DFT results

compound; space group; system; experiment; theory; cell volume per atom [Å³ per atom]
Be4GeO6; P3; -; -; HSE; 8.5
Mo3Na2CsO6; P-3m1; -; -; r²SCAN+U; 13.2
Te3Se4; C2/c; -; -; r²SCAN+rVV10; 28.9
Ti9In2N8; R-3m; -; -; GGA-PBEsol; 10.9
PtLaO; Cmcm; -; -; DFT-LDA; 18.6
Gd2NpO6; Immm; -; -; r²SCAN+U; 12.9
TiAl2CaN4; R-3m; -; -; HSE; 11.1
NbNOF6; I213; -; -; r²SCAN+rVV10; 13.5
TlIn8Pb2; I4/mmm; -; -; r²SCAN; 27.7
Ti3TaIn2; P4/mmm; -; -; r²SCAN; 18.5
CuZnSn; F-43m; -; -; r²SCAN+rVV10; 17.8
spinel MnCr2S4; Fd-3m; -; volume = 18.45 Å³/atom (diffraction); r²SCAN; 18.4
TaTi2Hf3N6; C2/m; -; -; r²SCAN; 10.8
GeSe2; R-3m; -; -; rev-vdW-DF2; 23.5
InCo4CuSe8; F-43m; -; -; r²SCAN; 19.0
Sn3NaP3; Pmc2_1; -; -; r²SCAN; 27.0
zircon-type VYO4; -; -; volume = 13.28 Å³/atom (diffraction); r²SCAN; 13.3
GaZnCu2Si2P3S3; P3_1; -; -; r²SCAN+rVV10; 18.2
SnRhMgSc; F-43m; -; -; GGA-PBEsol; 17.4
Ta2Ti; P-3m1; -; -; r²SCAN+rVV10; 17.6
GeSi2N4; P2_1/m; -; -; r²SCAN; 11.0
HfSn2O4; P42/mbc; -; -; r²SCAN; 17.2
CaAlO4B; Ccc2; -; volume = 12.89 Å³/atom (diffraction); r²SCAN; 12.9
LaTl2NaS3; P2_1/m; -; -; r²SCAN+rVV10; 28.2
pyrochlore Zr2Y2O7; -; -; -; r²SCAN; 13.1
Pa2MgO6; C2/c; -; -; r²SCAN0; 12.3
MgSiN2; Pmc21; -; -; r²SCAN; 10.6
Mo3Ga4BeMg3O16; P6_3mc; spin-restricted; -; HSE; 10.3
TlSb2O6; P42/mnm; -; -; r²SCAN; 13.2
PaNiSn; F-43m; -; -; r²SCAN; 21.9
InRbI2; Pnma; -; -; r²SCAN+rVV10; 43.6
CdMg2Te3; P4_2/mmc; -; -; HSE; 42.5